How well do first-principles methods describe CsHo2Ag3Te5 (Cmcm)?

Volume: calculated: r²SCAN+rVV10 30.64 Å³/atom | experiment: 30.92 Å³/atom (293 K, diffraction)